Experiment gives WS2 (R3m) an ionisation energy of 5.74 eV (film, 1 layer). Calculations on a 2D sheet of rhombohedral WS<sub>2</sub> (2-layer) with PBE+rVV10L (remark: doubtful) yield a VBM depth below vacuum of 5.3 eV.

Calculations on the (11-20) surface of ordered Cd<sub>0.5</sub>Zn<sub>0.5</sub>S [P3m1] (5.9 Å thick layer) with HSE03 yield a VBM depth below vacuum of 6.6 eV.

Calculations on the (100) surface of ordered Zr<sub>0.5</sub>Ti<sub>0.5</sub>O<sub>2</sub> [I-4m2] (9.7 Å thick layer) with r2SCAN+D3(BJ) yield a VBM depth below vacuum of 6.6 eV.

With DFT (PBE), we obtain for the (010) surface of AgCuGeSe<sub>3</sub> [Cm] (8.2 Å thick layer) a VBM depth below vacuum of 5.2 eV.

With RPBE, we obtain for the (11-20) surface of Ga<sub>2</sub>NAs [P3m1] (7.3 Å thick layer) a VBM depth below vacuum of 4.9 eV.

With DFT (PBE), we obtain for the (110) surface of clausthalite (PbSe) (4.4 Å thick layer) a VBM depth below vacuum of 4.8 eV.

With DFT (PBE), we obtain for the (11-20) surface of HgZn4Se3Te2 [R3m] (8.3 Å film) a VBM depth below vacuum of 5.3 eV.

With DFT (PBE), we obtain for the (010) surface of Al4As3Sb [Cm] (8.3 Å film) a VBM depth below vacuum of 5.2 eV.

In experiments on TiO2 (phase not stated), the ionisation energy is 7.3 eV. With DFT-LDA, we obtain for the (10-11) surface of TiO<sub>2</sub> [P3<sub>1</sub>21] (3.9 Å thick layer) a VBM depth below vacuum of 7.6 eV.

Calculations on a 2D sheet of ordered BiBr<sub>0.5</sub>I<sub>2.5</sub> [Cm] (thickness 1 layer) with PBE+D3(BJ) (remark: doubtful) yield a VBM depth below vacuum of 6.5 eV.

Calculations on the (100) surface of ordered InP<sub>0.2</sub>As<sub>0.8</sub> [I-4m2] (6.5 Å thick layer) with DFT (PBE) yield a VBM depth below vacuum of 4.9 eV.

Calculations on a 2D sheet of In<sub>3</sub>AlGa<sub>2</sub>Se<sub>3</sub>Te<sub>3</sub> with HSE06 hybrid DFT (remark: doubtful) yield a VBM depth below vacuum of 5.3 eV.